{"compound": "SnIn7As5Sb", "space_group": "P1", "system": "distant dopant pair", "method": "r²SCAN", "lattice constant a [Å]": 8.659, "lattice constant b [Å]": 10.00, "lattice constant c [Å]": 11.69, "shortest distance between the two Sn atoms [Å]": 6.105}
{"compound": "LaZn4 intermetallic", "space_group": "Cmcm", "method": "r²SCAN", "lattice constant a [Å]": 6.300, "lattice constant b [Å]": 10.22, "lattice constant c [Å]": 6.006, "density [g/cm³]": 6.877, "mean distance to the nearest neighbour [Å]": 2.656, "shortest distance between two atoms [Å]": 2.487, "lab value": "a = 6.34, b = 10.312, c = 6.122 Å (296 K, diffraction, on the paper's own axes)"}
{"compound": "iridium nickel selenide IrNi3Se8", "system": "two-dimensional structure", "method": "r²SCAN", "lattice constant a [Å]": 7.022, "height between the outermost atoms [Å]": 2.624}
{"compound": "BaPtGaSn2 intermetallic", "space_group": "I4mm", "system": "point defect K_{Ba}, substitution level 1/5", "method": "GGA-PBEsol", "lattice constant a [Å]": 4.748, "lattice constant c [Å]": 10.89, "mean distance from the doped site to its 17 nearest neighbours [Å]": 3.607, "change in volume per atom [%]": -0.069}
{"compound": "Nb2BGe", "space_group": "P63/mmc", "system": "point defect Si_{Ge}, substitution level 1/8", "method": "r²SCAN", "lattice constant a [Å]": 3.275, "lattice constant c [Å]": 12.77, "mean distance from the doped site to its 6 nearest neighbours [Å]": 2.689, "change in volume per atom [%]": -0.349}
{"compound": "ZnNiGeO4", "space_group": "Cmcm", "system": "point defect F_{O} (3-fold site), 4.17% F doping", "method": "r²SCAN", "remark": "not the ground state", "lattice constant a [Å]": 5.587, "lattice constant b [Å]": 8.833, "lattice constant c [Å]": 6.174, "mean distance from the doped site to its 3 nearest neighbours [Å]": 2.045, "change in volume per atom [%]": 1.278}
{"compound": "potassium gallium hydride K3GaH6", "space_group": "Fm-3m", "method": "HSE", "lattice constant a [Å]": 8.546, "density [g/cm³]": 2.055, "mean distance to the nearest neighbour [Å]": 2.104, "mean distance from K to its 6 nearest neighbours [Å]": 2.859}
{"compound": "chalcopyrite ZnSnP2", "space_group": "I-42d", "system": "N substituting for P, 1 in 16", "method": "r²SCAN", "lattice constant a [Å]": 5.605, "lattice constant c [Å]": 11.16, "mean distance from the doped site to its 4 nearest neighbours [Å]": 2.138, "change in volume per atom [%]": -3.073}
{"compound": "lanthanum nickel antimonide La5Ni2Sb", "space_group": "Fmmm", "system": "point defect Bi_{Sb}, substitution level 1/4", "method": "GGA-PBEsol", "lattice constant a [Å]": 11.27, "lattice constant b [Å]": 11.29, "lattice constant c [Å]": 13.54, "mean distance from the doped site to its 10 nearest neighbours [Å]": 3.419, "change in volume per atom [%]": 0.619}
{"compound": "V4WRu", "space_group": "P4/mmm", "method": "r²SCAN", "lattice constant a [Å]": 3.000, "lattice constant c [Å]": 9.073, "density [g/cm³]": 9.939, "mean distance to the nearest neighbour [Å]": 2.597, "shortest distance between two atoms [Å]": 2.590}
{"compound": "HAlSO5", "space_group": "C2/c", "system": "Pb substituting for Al, 1 in 4", "method": "r²SCAN", "lattice constant a [Å]": 7.223, "lattice constant b [Å]": 7.475, "lattice constant c [Å]": 7.210, "mean distance from the doped site to its 6 nearest neighbours [Å]": 2.315, "change in volume per atom [%]": 9.824}
{"compound": "CdIn4P4S", "space_group": "R3m", "system": "Al substituting for In (site 4 of 4), 1 in 16", "method": "r²SCAN", "lattice constant a [Å]": 4.155, "lattice constant c [Å]": 51.00, "mean distance from the doped site to its 4 nearest neighbours [Å]": 2.410, "change in volume per atom [%]": -1.186}
{"compound": "LaRhGa intermetallic", "space_group": "P4/nmm", "system": "point defect Ge_{Ga}, substitution level 1/8", "method": "r²SCAN", "lattice constant a [Å]": 4.316, "lattice constant c [Å]": 7.226, "mean distance from the doped site to its 4 nearest neighbours [Å]": 2.534, "change in volume per atom [%]": -0.324}
{"compound": "Pt2Al intermetallic", "space_group": "Pnma", "method": "r²SCAN", "lattice constant a [Å]": 5.413, "lattice constant b [Å]": 4.074, "lattice constant c [Å]": 7.940, "density [g/cm³]": 15.83, "mean distance to the nearest neighbour [Å]": 2.549, "shortest distance between two atoms [Å]": 2.543}
{"compound": "Cu2SiS3", "space_group": "Cmc21", "system": "Zn substituting for Cu, 1 in 12", "method": "HSE", "lattice constant a [Å]": 6.411, "lattice constant b [Å]": 11.01, "lattice constant c [Å]": 6.143, "mean distance from the doped site to its 4 nearest neighbours [Å]": 2.357, "change in volume per atom [%]": 1.078}
{"compound": "GeGaSbSe", "system": "Al substituting for Ge in a sheet, 1 in 9", "method": "r²SCAN", "lattice constant a [Å]": 3.934, "height between the outermost atoms [Å]": 4.930, "mean distance from the doped site to its 4 nearest neighbours [Å]": 2.610, "change in area per atom [%]": -1.341}
{"compound": "Cu3Au-type Cu3Pd", "system": "point defect Mo_{Pd}, substitution level 1/8", "method": "r²SCAN", "lattice constant a [Å]": 3.676, "mean distance from the doped site to its 12 nearest neighbours [Å]": 2.595, "change in volume per atom [%]": 0.348}
{"compound": "Zr3Nb3C2N4", "space_group": "P4mm", "system": "Ta substituting for Nb (site 1 of 3), 1 in 12", "method": "r²SCAN", "lattice constant a [Å]": 3.196, "lattice constant c [Å]": 13.62, "mean distance from the doped site to its 6 nearest neighbours [Å]": 2.209, "change in volume per atom [%]": -0.059}
{"compound": "NaAg2InCl6", "space_group": "R3", "system": "Cd substituting for In, 1 in 4", "method": "r²SCAN", "lattice constant a [Å]": 6.761, "lattice constant c [Å]": 18.38, "mean distance from the doped site to its 6 nearest neighbours [Å]": 2.648, "change in volume per atom [%]": -0.183}
{"compound": "ZrTi2Al5 intermetallic", "space_group": "I4/mmm", "system": "point defect Sn_{Al} (next to 8 Al and 4 Zr), substitution level 1/25", "method": "r²SCAN", "lattice constant a [Å]": 4.019, "lattice constant c [Å]": 16.64, "mean distance from the doped site to its 12 nearest neighbours [Å]": 2.964, "change in volume per atom [%]": 1.136}
{"compound": "FeCo7Pd4 intermetallic", "space_group": "P3m1", "system": "point defect Zn_{Co} (site 1 of 7), 14.3% Zn doping", "method": "GGA-PBEsol", "lattice constant a [Å]": 2.618, "lattice constant c [Å]": 24.80, "mean distance from the doped site to its 12 nearest neighbours [Å]": 2.604, "change in volume per atom [%]": 1.546}
{"compound": "Hf2Cu2Ga intermetallic", "space_group": "P4/mbm", "method": "r²SCAN", "lattice constant a [Å]": 6.535, "lattice constant c [Å]": 3.839}
{"compound": "lanthanum nickel oxide La4Ni3O8", "space_group": "I4/mmm", "system": "point defect Fe_{Ni} (site 1 of 2), substitution level 1/6", "method": "r²SCAN", "lattice constant a [Å]": 3.977, "lattice constant c [Å]": 26.20, "mean distance from the doped site to its 4 nearest neighbours [Å]": 1.959, "change in volume per atom [%]": 1.903}
{"compound": "Cd6SSe3Te2", "space_group": "Pm", "method": "r²SCAN", "lattice constant a [Å]": 7.629, "lattice constant b [Å]": 4.407, "lattice constant c [Å]": 10.80}
{"compound": "B4P3As", "space_group": "P3m1", "method": "r²SCAN", "lattice constant a [Å]": 3.234, "lattice constant c [Å]": 10.73}
{"compound": "Sr3Bi2 intermetallic", "space_group": "R-3c", "method": "r²SCAN", "lattice constant a [Å]": 8.566, "lattice constant c [Å]": 21.90}
{"compound": "Au5Ag6In3 intermetallic", "space_group": "P3m1", "method": "r²SCAN", "remark": "doubtful: the k-mesh, or the interpolation on it, may be too coarse", "lattice constant a [Å]": 3.014, "lattice constant c [Å]": 33.09}
{"compound": "barium iridium oxide Ba2IrO4", "space_group": "P4/mmm", "system": "point defect Cl_{O}, substitution level 1/16", "method": "HSE", "remark": "not the ground state", "lattice constant a [Å]": 6.113, "lattice constant c [Å]": 3.665, "mean distance from the doped site to its nearest neighbour [Å]": 2.461, "change in volume per atom [%]": 1.990}
{"compound": "titanium selenide Ti3Se4", "space_group": "P63/m", "system": "point defect Br_{Se} (4-fold site), substitution level 1/16", "method": "r²SCAN", "lattice constant a [Å]": 9.882, "lattice constant c [Å]": 3.591, "mean distance from the doped site to its 4 nearest neighbours [Å]": 2.703, "change in volume per atom [%]": 0.359}
{"compound": "magnesium lead sulfide Mg3Pb5S8", "space_group": "Amm2", "method": "r²SCAN", "lattice constant a [Å]": 5.822, "lattice constant b [Å]": 7.983, "lattice constant c [Å]": 16.19}
{"compound": "HZn2BO4", "space_group": "P21", "system": "Si substituting for B, 25% Si", "method": "HSE", "lattice constant a [Å]": 5.808, "lattice constant b [Å]": 4.988, "lattice constant c [Å]": 7.170, "mean distance from the doped site to its 3 nearest neighbours [Å]": 1.626, "change in volume per atom [%]": 2.088}
{"compound": "iron aluminum silicide Fe5Al4Si", "space_group": "P4/mmm", "method": "GGA-PBEsol", "lattice constant a [Å]": 2.813, "lattice constant c [Å]": 14.17}